Computed values

Fe₅PtNi₄ [Pmmm], (110)-oriented surface, t_film = 8.4 Å; AM05 (remark: doubtful: it includes the strain energy of another functional's geometry); surface energy σ 2.55 J/m²
ordered CdS₀.₇₅Se₀.₂₅ [P4̄3m]; DFT-PBE; lattice constant a 5.982 Å
hexagonal GeO₂, (0001)-oriented surface, t_film = 7.6 Å; SCAN; VBM depth below vacuum 8.61 eV
2H-SiC [P6₃mc]; DFT (LDA); mean atomic volume 10.1 Å³ per atom [lab value: volume 10.34 Å³/atom (diffraction)]
AlN [Fm-3m], (110) surface, 7.2 Å film; DFT-PBEsol; computed minimum direct band gap 0.767 eV [lab value: AlN (F-43m): smallest direct gap 5.93 eV (film, spectroscopic ellipsometry)]
Au5Sn [R32], Pd substituting for Au (next to 10 Au and 2 Sn), 20% Pd; DFT (r2SCAN); density of electronic states g(E) within roughly 0.4 eV on either side of the Fermi level 0.319 states/eV per atom
zincblende CdTe [F4̄3m], neutral point defect Cd_Te, periodic cell with 32 atoms; DFT-PBE (remark: doubtful: the moment doesn't fit the electron count, so bands are partly filled on this k-mesh); total magnetic moment per cell 1.75 μ_B; maximum local spin moment 0.119 μ_B
In₂Al₃GaN₆ [Cm]; PET-OMat-S+D3(BJ) (machine-learned potential); incompressibility 167 GPa
SnSiO4 [Cmmm], (010) surface, 6.5 Å film; HSE06@PBE; computed band-gap energy 3.20 eV
GaAl₅PAs₅ [Pm], neutral point defect Ga_Al (site 1 of 5), 24-atom host supercell, chemical potentials taken from the elemental phases; PET-MAD-S 1.6 (machine-learned potential); E_form 0.37 eV
Li₂TaNbN₄ [C2/m]; DFT (LDA) (remark: without LO-TO splitting); highest optical phonon frequency at Γ 714 1/cm
spinel CdCr₂Se₄ [Fd3̄m], neutral point defect v_Cr, periodic cell with 28 atoms; DFT-PBEsol; total magnetic moment per cell 18 μ_B; maximum local spin moment 2.933 μ_B
B2 FeRh, (110)-oriented surface, t_film = 4.2 Å; PET-OMat-S (machine-learned potential); surface energy σ 1.85 J/m²
V₂CN [P4/mmm], (110)-oriented surface, t_film = 10.3 Å; DFT (LDA); workfunction 4.58 eV
HfSi3O8 [Immm]; LAK; electron band mass 0.88 m0
HfZrSn₂S₈ [Pm], free-standing 2D crystal, 1 layer thick; MS2 (remark: doubtful: it includes the strain energy of another functional's geometry); enthalpy of formation -1.08 eV per atom
SnGeSi [C2/m], (110)-oriented surface, hydrogen-terminated film, 7.9 Å thick; PW91; computed minimum direct band gap 2.106 eV
NaAlTe2 [Amm2], neutral Al-on-Na antisite, 36-atom cell; r²SCAN+D3(BJ); density of electronic states g(E) within roughly 0.4 eV on either side of the Fermi level 0.263 states/eV per atom
PdNiGeSi [Pmn2₁], (100)-oriented surface, t_film = 7.0 Å; DFT-PBE; surface energy σ 1.32 J/m²
AlCu [R3̄m], (101̄0)-oriented surface, t_film = 5.6 Å; DFT-PBE; surface energy σ 1.03 J/m²
Zr₁₀AlGaSn₆ [P3̄1m]; PET-MAD-S 1.6 (machine-learned potential); enthalpy of formation -0.71 eV per atom
PdRuIrNiSi8 [P2/m]; LAK (remark: doubtful: it includes the strain energy of another functional's geometry); enthalpy of formation -0.21 eV per atom
Ti₃MoCN [Imm2]; PET-OMat-S (machine-learned potential); enthalpy of formation -0.83 eV per atom
Al₄PAs₂Sb [R3m], (112̄0)-oriented surface, t_film = 4.1 Å; AM05; VBM depth below vacuum 5.40 eV
ordered Hf₀.₅Ti₀.₅O₂ [P2/c], (001)-oriented surface, t_film = 5.1 Å; DFT-PBE; VBM depth below vacuum 6.11 eV
LaY₃N₄ [Cmmm], neutral point defect v_N (next to 1 La and 5 Y), 32-atom host supercell, chemical potentials taken from the elemental phases; DFT-PBEsol; E_form 3.02 eV
ordered AlAs₀.₇₅Sb₀.₂₅ [Pmm2], point defect Te_Sb, substituted fraction x = 1/4; DFT-PBE (remark: doubtful); total magnetic moment per cell 0.054 μ_B; maximum local spin moment 0.006 μ_B
FeB-type TiB, point defect Sc_Ti, substituted fraction x = 1/16; DFT (r2SCAN); density of electronic states g(E) within roughly 0.4 eV on either side of the Fermi level 0.502 states/eV per atom
Fe₆CoNiB₈ [C2]; DFT-PBEsol; mean atomic volume 7.8 Å³ per atom
SnPtS₂Se₂ [Pm], point defect Sb_Se (next to 2 Pt and 1 Sn), substituted fraction x = 1/8; PBE+D3(BJ); substitution energy E_sub 0.59 eV
As₂Sb₂S₃Te₃ [C2/m], (010)-oriented surface, t_film = 6.0 Å; DFT-PBE; surface energy σ 0.27 J/m²
pyrochlore La2Ti2O7 [Fd-3m], neutral La vacancy, 44-atom cell, from the pure elements; DFT-PBEsol; E_form 12.33 eV